First-principles data

Task: estimate the PBE result for Pr2O2(CO3) (Ama2) (remark: 4f levels left out).
Answer: calculated lowest direct bandgap 4.01 eV

Q: What does r²SCAN+U give for V2OF2 (P-3m1, no. 164)?
A: The volume per atom is 11.5 Å3/atom.

Task: estimate the r²SCAN+rVV10 result for Rb3AuPb4 (Pmmn, no. 59).
Answer: volumetric mass density 6.68 g/cm³, formation energy with respect to competing phases -18 meV atom⁻¹ and crystal binding energy relative to isolated atoms 2.67 eV atom⁻¹

Task: estimate the r²SCAN+U result for Rb2FeTiO4 (I-4, no. 82).
Answer: formation energy -2.32 eV atom⁻¹

Q: What does HSE06 give for Li3SCl (R-3m, no. 166)?
A: The calculated lowest direct bandgap is 5.48 eV.

Q: What does r2SCAN give for U2Pt2Sn (P42/mnm, no. 136) (without spin polarization)?
A: The formation energy is -0.59 eV atom⁻¹.

Task: estimate the r2SCAN result for Ca2VO4Cl (Pbcm, no. 57).
Answer: formation energy -3.08 eV atom⁻¹

Task: estimate the r2SCAN result for EuCdO2 (R-3m, no. 166).
Answer: volumetric mass density 8.28 g/cm³, formation energy with respect to competing phases 159 meV atom⁻¹, crystal binding energy relative to isolated atoms 4.35 eV atom⁻¹ and total DOS at the Fermi energy 0.64 per eV per atom

Experimentally, Sr2Ta2O7 (Cmc21) has a volume of 13.84 Å³/atom (diffraction).
Q: What does r²SCANh give for strontium pyrotantalate (Cmcm, no. 63)?
A: The volume per atom is 13.9 Å3/atom.

Task: estimate the HSE06 result for NaIn4Br5 (Immm, no. 71).
Answer: calculated E_gap 1.06 eV

Q: What does r2SCAN give for Ba2FeSbO6 (P-3m1)?
A: The formation energy is -2.35 eV atom⁻¹.

Task: estimate the r2SCAN result for cubic CsSrCl3 (Pm-3m) (no spin).
Answer: bulk elastic modulus 23 GPa

Q: What does r2SCAN give for LiLuSn (F-43m)?
A: The formation energy is -0.48 eV atom⁻¹.

Q: What does r2SCAN give for Cu2Al3 (P-3m1)?
A: The net magnetic moment μ is 0.00 μ_B/atom.

Q: What does HSE06 give for TiIrP (Pnma, no. 62)?
A: The calculated E_gap is 0.00 eV.

Q: What does r2SCAN give for NH4MnAs3S6 (R3, no. 146)?
A: The volumetric mass density is 2.96 g/cm³, the formation energy with respect to competing phases is -18 meV atom⁻¹ and the crystal binding energy relative to isolated atoms is 3.30 eV atom⁻¹.

Q: What does r²SCAN+U give for CaMoF6 (Fm-3m)?
A: The volumetric mass density is 2.78 g/cm³ and the formation energy with respect to competing phases is -32 meV atom⁻¹.

Task: estimate the r2SCAN result for MgScVO4 (Imma, no. 74).
Answer: volumetric mass density 3.90 g/cm³ and crystal binding energy relative to isolated atoms 6.25 eV atom⁻¹

Q: What does r²SCAN+U give for CaNiMnO5 (P-1) (element: Li)?
A: The V_avg for Li intercalation is 3.43 V and the Li insertion capacity is 57 mAh/g.

Task: estimate the r²SCAN+rVV10 result for CuVBr4 (Cmcm, no. 63).
Answer: volumetric mass density 4.93 g/cm³, formation energy with respect to competing phases 36 meV atom⁻¹, crystal binding energy relative to isolated atoms 3.36 eV atom⁻¹ and total DOS at the Fermi energy 0.21 per eV per atom

Task: estimate the r2SCAN result for YPt3Ga2 (P6mm).
Answer: net magnetic moment μ 0.00 μ_B/atom

Task: estimate the r2SCAN result for Ag3IrO4 (P-1, no. 2).
Answer: formation energy -0.42 eV atom⁻¹

Q: What does r2SCAN give for CePt4Al4 (P4/nmm, no. 129)?
A: The largest atom-resolved magnetic moment is 0.96 μ_B, the magnetisation μ0M is 0.00 T, the modulus of the electron spin polarization P(EF) is 0.0 % and the ferromagnetic stabilization energy relative to the lowest competing magnetic order is -9 meV per magnetic atom.

Task: estimate the HSE06 result for Ra2SiO4 (P-3m1, no. 164).
Answer: calculated E_gap 4.76 eV

Task: estimate the r²SCAN+rVV10 result for MnUOTe (P4/nmm, no. 129).
Answer: largest atom-resolved magnetic moment 3.66 μ_B, magnetisation μ0M 0.16 T, modulus of the electron spin polarization P(EF) 100 % and ferromagnetic stabilization energy relative to the lowest competing magnetic order -222 meV per magnetic atom

Task: estimate the HSE06 result for Pb2MgO2Cl2 (I4/mmm, no. 139).
Answer: net magnetic moment μ 0.00 μ_B/atom

Q: What does r2SCAN give for Cs2CuBeF6 (P21/m, no. 11)?
A: The volume per atom is 20.1 Å3/atom.

Q: What does r2SCAN give for Mn3Fe5Co8 (Pm-3m)?
A: The calculated E_gap is 0.00 eV.

Task: estimate the an independent-particle absorption spectrum (r²SCAN+rVV10, shifted to HSE06's gap) result for lead chloroiodide (P4/nmm, no. 129) (gap: HSE06, wavelength: 589, thickness: 500).
Answer: calculated offset of the absorption edge above Eg 0.10 eV, spread in the absorption edge across light polarizations 0.13 eV, α(589 nm) 0.00 per μm, maximum theoretical power conversion efficiency (PCE) of a solar absorber layer 500 nm thick 1.0 %, RI at 589 nm 2.72 and birefringence (λ = 589 nm) 0.125

Task: estimate the r2SCAN result for LiHf2AsSe3 (P-1, no. 2).
Answer: calculated E_gap 0.54 eV

Q: What does r²SCAN+rVV10 give for NaNi3AlO8 (P-3m1)?
A: The net magnetic moment μ is 0.00 μ_B/atom.

Task: estimate the HSE06 result for diboron trioxide (P-4n2, no. 118).
Answer: net magnetic moment μ 0.00 μ_B/atom